Simulation summary

As measured, GaN (P63mc) has a volume of 11.52 Å³/atom (diffraction). At the LDA level, NaCl-type gallium nitride shows an average volume per atom of 9 Å^3/atom.
At the r²SCAN+rVV10 level, AlB3N4 (Amm2) (remark: doubtful) shows a hole effective mass mh* harmonically averaged over directions of 1.329 m_e.
At the RPBE level, strontium hafnium tin oxide (Sr2HfSnO6) (#123) (remark: doubtful) shows a hole effective mass mh* harmonically averaged over directions of 1.176 m_e.
At the PET-OMat-S (machine-learned potential) level, strontium lithium silicide (SrLi2Si2) (#139) shows an arithmetic mean of the Voigt and Reuss shear moduli of 29.95 GPa, an aggregate Young's modulus Y (VRH) of 69.52 GPa, an elastic stiffness coefficient c11 of 64.28 GPa, an elastic stiffness coefficient c12 of 28.97 GPa, an elastic stiffness coefficient c13 of 15.97 GPa and an elastic stiffness coefficient c33 of 59.17 GPa.
At the SevenNet-l3i5 (machine-learned potential) level, Cu2CdSnTe2S2 (Fmm2) (+2% biaxial strain in the (001) plane) shows an average volume per atom of 26 Å^3/atom.
According to PET-MAD-S 1.6 (machine-learned potential), CsRbAgInF6 (#216) has an arithmetic mean of the Voigt and Reuss shear moduli of 14.60 GPa, an aggregate Young's modulus Y (VRH) of 39.71 GPa, an elastic stiffness coefficient c11 of 73.39 GPa, an elastic stiffness coefficient c12 of 34.33 GPa and an elastic stiffness coefficient c44 of 12.00 GPa.
At the PBE level, InAl5P3As3 (#8) shows an average volume per atom of 23 Å^3/atom.
At the PBE level, lanthanum aluminum lutetium oxide (LaAlLu2O6) (#38) shows a ΔEf of -3.3 eV per atom.
At the PBEsol level, Pb2ZrTiO6 (Pmm2) (-0.75% uniaxial strain along [100]) (remark: doubtful) shows an average electron effective mass of 1.02 m_e.
In experiments on AlTaO4 (C2/m), the volume is 11.73 Å³/atom (diffraction). According to PBEsol, AlTaO4 (aluminum tantalate) (#115) has an average volume per atom of 10 Å^3/atom.
At the PBE level, Ag3Bi2SbS6 (#164) (at 3 GPa) shows a lattice constant a of 3.979 Å, a c of 18.59 Å, a density of 6.878 g/cm3, an average nearest-neighbor distance of 2.752 Å, a smallest first-neighbour distance of bismuth of 2.827 Å and a d_max from Bi to its first coordination shell of 2.828 Å.
According to PBEsol, BiSb (bismuth antimonide) (#216) has an electronic density of states near the Fermi level (within about 0.2 eV) of 0.505 states/eV per atom, a mean Fermi speed of 5.766 10⁵ m/s and an energy relative to the P2/m phase of 308.6 meV atom⁻¹.
According to LDA, Cd4SnSeTe4 (P4mm) (remark: doubtful: the cell's symmetry or starting geometry may have kept it from a lower structure) has an average volume per atom of 25 Å^3/atom.
According to LDA, HgMnSSe (R3m) has a magnetic moment per atom of 0.6 Bohr magnetons per atom.
At the PBEsol level, In4NAs2Sb (#25) shows an electronic density of states near the Fermi level (within about 0.2 eV) of 0.171 states/eV per atom.
In experiments on MoSeS (P3m1), the band gap is 1.96 eV (film, 1 layer, 13 K, scanning tunnelling spectroscopy). At the LDA level, MoSeS (molybdenum sulfide selenide) (#164) shows a computed band gap of 0.5 eV.